Task: estimate the optB86b-vdW result for defect chalcopyrite CdGa2S4 (I-4).
Answer: average volume per atom 22.5 Å³/atom
In the lab, it shows a volume of 22.37 Å³/atom (diffraction).

Task: estimate the PBE0 result for KBiSe2 (R-3m).
Answer: average volume per atom 30.4 Å³/atom
In experiments on it, the volume is 30.22 Å³/atom (298 K, diffraction).

Q: What does RPBE give for 6H-perovskite Ba3MgSb2O9?
A: The average volume per atom is 15.3 Å³/atom.
When it is measured, the volume is 14.21 Å³/atom (diffraction).

Q: What does AM05 give for alpha-SeO2?
A: The average volume per atom is 15.8 Å³/atom.
Experimentally, it has a volume of 14.58 Å³/atom (139 K, diffraction).

Q: What does BLYP give for L12 FePt3 (Pm-3m)?
A: The average volume per atom is 15.8 Å³/atom.
Experiment gives it a volume of 14.42 Å³/atom (diffraction).

Task: estimate the DFT (r2SCAN) result for inyoite (CaB3O3(OH)5·4H2O).
Answer: average volume per atom 8.2 Å³/atom

Q: What does HSE06+D3 give for chalcopyrite AgFeSe2?
A: The average volume per atom is 23.4 Å³/atom.

Q: What does vdW-DF2 give for Na6Si3OS8 (P2_1/c, No. 14)?
A: The average volume per atom is 23.0 Å³/atom.

Task: estimate the BEEF-vdW result for Ag2WO4 (Pnn2, No. 34).
Answer: average volume per atom 14.9 Å³/atom

Q: What does vdW-DF2 give for α-PbAlO(BO3)?
A: The average volume per atom is 12.3 Å³/atom.
When it is measured, the volume is 11.33 Å³/atom (diffraction).

Task: estimate the r2SCAN+D3 result for cotunnite (PbCl2).
Answer: average volume per atom 26.0 Å³/atom
Measurements on it find a volume of 25.91 Å³/atom (diffraction).

Q: What does r2SCAN-L give for rock-salt NaF (Fm-3m)?
A: The average volume per atom is 12.1 Å³/atom.
In the lab, it shows a volume of 12.49 Å³/atom (341 K, diffraction).

Q: What does r2SCANh give for B33 HfPt?
A: The average volume per atom is 18.6 Å³/atom.
Experimentally, HfPt (Pm-3m) has a volume of 16.85 Å³/atom (diffraction).

Q: What does MS2 give for zinc-blende BeS?
A: The average volume per atom is 14.3 Å³/atom.

Task: estimate the DFT (r2SCAN) result for scheelite-type SrMoO4 (I4_1/a, No. 88).
Answer: average volume per atom 14.6 Å³/atom
As measured, it has a volume of 14.59 Å³/atom (diffraction).

Q: What does SCAN give for UAs2 (P4/nmm)?
A: The average volume per atom is 20.6 Å³/atom.
Experimentally, UAs2 (P4/nmm) has a volume of 21.15 Å³/atom (diffraction).